At the r2SCAN+rVV10 level, substitutional Sn on the In site (Sn_In) (site 2 of 2) in Y₁₂In₃Al [P4/mmm] (1 in 6) shows a substitution energy of -0.53 eV.
According to HSE06, the MgScCu₂(101̄0) surface [P6₃/mmc] (3.8 Å film) (remark: doubtful: it includes the strain energy of another functional's geometry) has a surface energy γ of 1.57 J m-2.
At the HISS level, the (11-20) surface of CdZn4S2Se3 [R3m] (6.0 Å film) shows a calculated E_g (direct) of 3.359 eV.
According to r2SCAN, substitutional Cr on the Co site (Cr_Co) in Co₃Si [P6₃/mmc] (1 in 18) (remark: doubtful: the cells may be in different spin or electronic states, so their differences needn't come from the stated change) has a substitution energy of -1.36 eV.
According to r2SCAN+rVV10, substitutional Sn on the Pb site (Sn_Pb) in PbRu₂TiO₆ [R3] (1 in 4) has a density of states N(E) averaged over approximately E_F ± 0.4 eV of 0.354 states/eV per atom, a degree of spin polarisation around E_F of -58.75 %, a M_tot per cell of 6 μ_B and a largest on-site spin moment of 0.834 μ_B.
At the HSE06 level, MnCuGa [P63/mmc] (remark: doubtful: it includes the strain energy of another functional's geometry) shows an E_f of -0.15 eV per atom.
According to WC, D019 MoCo₃ has a density of states N(E) averaged over approximately E_F ± 0.2 eV of 0.820 states/eV per atom, a degree of spin polarisation around E_F of 0.76 % and a largest on-site spin moment of 0.317 μ_B.
According to PBEsol, MgLu₂TiO₆ [P2₁/c] has a lowest q = 0 optical phonon frequency ν_opt (minus sign if imaginary) of 72.01 cm⁻¹.
At the r2SCAN+D3(BJ)-ATM level, the (10-10) surface of HfZr2 [P6/mmm] (17.1 Å film) shows a surface energy γ of 2.32 J m-2.
At the r2SCAN level, substitutional Ca on the Bi site (Ca_Bi) in zircon-type BiVO₄ (1 in 6) shows a substitution energy of -2.86 eV.
Experiment gives ZrPtSi (Pnma) a = 6.597, b = 3.902, c = 7.54 Å (powder XRD, on the paper's own axes). According to r2SCAN, ZrPtSi [Pnma] has a lattice parameter a of 6.629 Å, a unit-cell parameter b of 3.914 Å and a c lattice constant of 7.566 Å.
When Pb0.8Sn0.2S (alloy, Pnma) is measured, the band gap is 1.22 eV (295 K, diffuse reflectance). At the r2SCAN+rVV10 level, Pb₄SnS₅ [I4/m] shows a calculated band gap of 0.25 eV.
According to r2SCAN, Ga substituting for Zn (site 2 of 2) in MgBe2Zn2S5 [R3m] (1 in 6) has a M_tot per cell of 1 μ_B and a largest on-site spin moment of 0.255 μ_B.
According to r2SCAN, a neutral vacancy on the Te sublattice (V_Te) (site 2 of 2) in Zn₅S₃Te₂ [Cm] (30-atom cell, from the pure elements) has a formation energy of 2.54 eV.
According to LDA (VWN), a neutral vacancy on the Mo sublattice (v_Mo) (site 2 of 3) in Mo₃VS₆Se₂ [P3m1] (36-atom cell) has a density of states N(E) averaged over approximately E_F ± 0.4 eV of 0.429 states/eV per atom, a degree of spin polarisation around E_F of -4.63 %, a M_tot per cell of 1.634 μ_B and a largest on-site spin moment of 0.498 μ_B.
According to r2SCAN+D3(BJ)-ATM, a neutral S-on-Sn antisite (S_Sn) in a sheet of ZrSnS₄ (36-atom cell) (remark: doubtful) has an IP of 6.94 eV.
At the HSE06+D3(BJ)-ATM level, a neutral vanadium-on-Mo antisite in MoVSe₄ [P6̄m2] (24-atom cell) shows a M_tot per cell of 4.988 μ_B and a largest on-site spin moment of 1.278 μ_B.
Experimentally, Fe5Si3 (P63/mcm) has an ordered moment of 1.55 μB (Mn5Si3 type, for Fe, other of two inequivalent Fe sites). According to HISS, Fe5Si3 [P63/mcm] has a density of states N(E) averaged over approximately E_F ± 0.4 eV of 0.205 states/eV per atom, a degree of spin polarisation around E_F of -10.35 % and a largest on-site spin moment of 2.711 μ_B.
According to PBEsol, the Y₂Fe₂CSn₂(010) surface [C2/m] (6.1 Å film) has a work function Φ of 4.09 eV.
According to rVV10, HgAsP [P3m1] (remark: doubtful: the average over energy may be far from the value at the Fermi level itself, and can even change the other way) has a density of states N(E) averaged over approximately E_F ± 0.4 eV of 0.052 states/eV per atom.
According to TPSS, substitutional Br on the Te site (Br_Te) (next to 6 Sn) in PbSnSeTe [R3̄m] (1 in 8) (remark: doubtful: it includes the strain energy of another functional's geometry) has a substitution energy of -0.03 eV.
According to PBEsol, the Ba₂BiSbO₆(010) surface [C2/m] (12.0 Å film) has an IP of 5.21 eV.
At the PBEsol level, the (010) surface of CuCdAlS3 [Cm] (3.8 Å film) shows a CBM depth below vacuum of 3.66 eV.
At the PBEsol+DMFT level, a neutral vacancy on the O sublattice (V_O) (site 1 of 3) in ZnCrPO₅ [P1̄] (32-atom cell) shows a highest long-lived on-site d-electron moment in the paramagnetic (PM) phase of 3.115 μ_B and a largest instantaneous d-shell moment m_inst of 3.259 μ_B.
At the r2SCAN level, FeSi [Pm-3m] shows a density of states N(E) averaged over approximately E_F ± 0.4 eV of 0.455 states/eV per atom.
At the PBEsol level, a neutral Pt-on-Zn antisite (Pt_Zn) in Mg₅Pt₄Zn₄ [P1̄] (26-atom cell) shows a density of states N(E) averaged over approximately E_F ± 0.4 eV of 0.286 states/eV per atom.
According to r2SCAN, Ba₈Pd₃P [R3̄m] has a density of states N(E) averaged over approximately E_F ± 0.4 eV of 0.748 states/eV per atom.
According to BEEF-vdW, a 2D sheet of HfSn₂S₄Se₂ [C2/m] (3 layers) has a CBM depth below vacuum of 5.87 eV.
At the EAM (force field) level, the (100) surface of Pd3Au3Cu2 [Immm] (5.9 Å film) shows a surface energy γ of 1.39 J m-2.
According to PET-OMAD-S (machine-learned potential), ScRh₂Si₂ [I4/mmm] has a bulk modulus K of 166 GPa.
In experiments on ScN (Fm-3m), a = 4.505 Å (NaCl type). According to PBEsol, rocksalt ScN has a lattice parameter a of 4.473 Å.
According to mBEEF, As substituting for N in pyrite-type GeN2 [Pa-3] (1 in 16) (remark: doubtful: it includes the strain energy of another functional's geometry) has a substitution energy of 3.93 eV.